{"formula": "rock-salt barium sulfide", "sg": "Fm-3m", "case": "+1.6% biaxial strain parallel to (111)", "xc": "LDA", "strain energy [meV/atom]": 3.297, "mean in-plane stress (negative in compression) [GPa]": 1.158}
{"formula": "Ca2AsI", "sg": "P3m1", "xc": "SCAN", "average volume per atom [Å3/atom]": 34, "experiment": "Ca2AsI (R-3m): volume = 31.10 Å³/atom (diffraction)"}
{"formula": "SnSe", "sg": "R-3m", "xc": "rVV10", "single-crystal elastic constant C44 [GPa]": 16.47, "ν_VRH": 0.259, "experiment": "SnSe (α, Pnma): Poisson's ratio = 0.22"}
{"formula": "MnCoGe", "sg": "P63/mmc", "xc": "r²SCAN", "DOS within ~0.2 eV of E_F [states/eV per atom]": 0.387, "degree of spin polarisation around E_F [%]": -1.22, "maximum site-projected spin moment [μ_B]": 3.663, "experiment": "ordered moment = 2.4 μB (hexagonal Ni2In-type, for Mn, NMR)"}
{"formula": "V3Co4Si", "sg": "Pmmm", "xc": "SOGGA", "remark": "doubtful: it includes the strain energy of another functional's geometry", "E_form [eV per atom]": -0.3}
{"formula": "Sn2Re2Se5Te3", "sg": "P3m1", "case": "external pressure of 4 GPa", "xc": "r2SCAN+rVV10", "remark": "doubtful: the average over energy may be far from the value at the Fermi level itself, and can even change the other way", "DOS within ~0.4 eV of E_F [states/eV per atom]": 0.533}
{"formula": "Mo3InO9", "sg": "P6mm", "xc": "PBEsol+SOC", "magnetic moment per atom [Bohr magnetons per atom]": 0.1}
{"formula": "Sc2FeCo3", "sg": "R-3m", "case": "-1.6% biaxial strain parallel to (0001)", "xc": "r²SCAN", "remark": "doubtful", "orbital magnetic moment of the most magnetic element [μ_B]": 0.039, "strain energy [meV/atom]": 6.036, "mean in-plane stress (negative in compression) [GPa]": -4.228}
{"formula": "Co10Au2In3Bi", "sg": "Pmmm", "xc": "GGA-PBEsol", "magnetic moment per atom [Bohr magnetons per atom]": 0.7}
{"formula": "Ta6MoW4Fe", "sg": "Imm2", "xc": "r2SCAN+rVV10", "DOS within ~0.4 eV of E_F [states/eV per atom]": 0.585}
{"formula": "Rh2GeAs", "sg": "Pmc21", "xc": "TM", "remark": "doubtful: it includes the strain energy of another functional's geometry", "E_form [eV per atom]": -0.6}
{"formula": "BeSc2SiN4", "sg": "I-42m", "case": "in the BeAl2SiN4 lattice", "xc": "mBJ", "calculated band gap [eV]": 2.2}
{"formula": "GaAl3As2P2", "sg": "Pm", "case": "-4.5% [010] uniaxial strain", "xc": "GFN1-xTB (tight binding)", "average volume per atom [Å3/atom]": 21}
{"formula": "W2Mo3Ni", "sg": "Cm", "xc": "HSE", "DOS within ~0.2 eV of E_F [states/eV per atom]": 0.540}
{"formula": "CsHgSbCl6", "sg": "P312", "xc": "HSE", "calculated min. direct gap [eV]": 3.612}
{"formula": "Ta2S5", "sg": "Cmmm", "xc": "SevenNet-l3i5 (machine-learned potential)", "lowest zone-center optical phonon frequency (negative if imaginary) [cm^-1]": -114.3}
{"formula": "MgCr5Te8", "sg": "F-43m", "xc": "GGA-PBEsol", "magnetic moment per atom [Bohr magnetons per atom]": 1.1}
{"formula": "SrLaInO4", "sg": "I4mm", "xc": "HSE", "average electron effective mass [m₀]": 0.61}
{"formula": "GeH3Cl", "sg": "Cmc21", "case": "at 2 GPa", "xc": "r2SCAN+D3(BJ)", "remark": "doubtful", "hole effective mass m_h* harmonically averaged over directions [m₀]": 1.081}
{"formula": "V11Co", "sg": "Immm", "case": "+2.4% uniaxial strain along [001]", "xc": "optB86b-vdW", "DOS within ~0.4 eV of E_F [states/eV per atom]": 1.326}
{"formula": "triple perovskite barium nickel niobate", "case": "-1.5% [11-20] uniaxial strain", "xc": "r²SCAN", "remark": "doubtful", "hole effective mass m_h* harmonically averaged over directions [m₀]": 3.340}
{"formula": "Fe3CoAl4", "sg": "P4/mmm", "xc": "MACE-MPA-0 (machine-learned potential)", "average volume per atom [Å3/atom]": 12}
{"formula": "CoCuAl", "sg": "Imma", "xc": "EAM (force field)", "lowest zone-center optical phonon frequency (negative if imaginary) [cm^-1]": 11.22}
{"formula": "HgCd3Se2Te2", "sg": "P3m1", "xc": "r2SCANh", "average volume per atom [Å3/atom]": 32}
{"formula": "In4BiS3", "sg": "I4/mmm", "case": "at 6 GPa", "xc": "r²SCAN", "unit-cell edge length a [angstrom]": 5.695, "lattice constant c [angstrom]": 11.17, "ρ [g/cc]": 7.008, "mean nearest-neighbour distance [angstrom]": 2.744, "shortest In–X distance (X in the first shell) [angstrom]": 2.645, "longest In bond length in the first coordination shell [angstrom]": 2.939}
{"formula": "SiGe", "sg": "R3m", "xc": "LDA", "calculated band gap [eV]": 0.3, "experiment": "Si0.5Ge0.5 (alloy, amorphous): optical gap = 1.43 eV (film, hydrogenated a-Si,Ge:H, about 50 at.% Ge, magnetron sputtered, Tauc plot)"}
{"formula": "Sc4FePd2Zn", "sg": "R-3m", "xc": "r²SCAN", "B_0 [GPa]": 110}
{"formula": "TiMoCo8Al2", "sg": "P3m1", "xc": "SevenNet-l3i5 (machine-learned potential)", "remark": "without LO-TO splitting", "highest optical phonon frequency at Γ [cm^-1]": 374}
{"formula": "RaMgAsH", "sg": "P3m1", "xc": "HSE", "calculated band gap [eV]": 2.6}
{"formula": "MgHg2Zn2Te5", "sg": "R3m", "case": "R3m ordered phase, 21% dissimilar pairs", "xc": "PET-OMat-S (machine-learned potential)", "energy per atom referenced to the R3m-ordered phase with 43% unlike pairs [meV/atom]": -0.123}
{"formula": "C4H10O", "sg": "P1", "case": "external pressure of 1.5 GPa", "xc": "DD-PBE0", "calculated band gap [eV]": 10.1}
{"formula": "Sb4SSe5", "sg": "C2/m", "xc": "GGA-PBEsol", "DOS within ~0.2 eV of E_F [states/eV per atom]": 0.133}